DFT results

zinc-blende ZnS; r2SCAN+D3(BJ); average volume per atom: 19.3 Å³/atom [experimental value: volume = 20.51 Å³/atom (diffraction)]
Sn<sub>2</sub>STe (P4/mmm); GGA-PBEsol; average volume per atom: 28.9 Å³/atom
magnesium tin oxide MgSn<sub>5</sub>O<sub>6</sub> (Cm), under an applied pressure of 6 GPa; SevenNet-l3i5+D3(BJ) (machine-learned potential); average volume per atom: 15.0 Å³/atom
platinum diarsenide (PtAs<sub>2</sub>) (Pa-3); GGA-PBE; average volume per atom: 18.5 Å³/atom [experimental value: volume = 17.70 Å³/atom (diffraction)]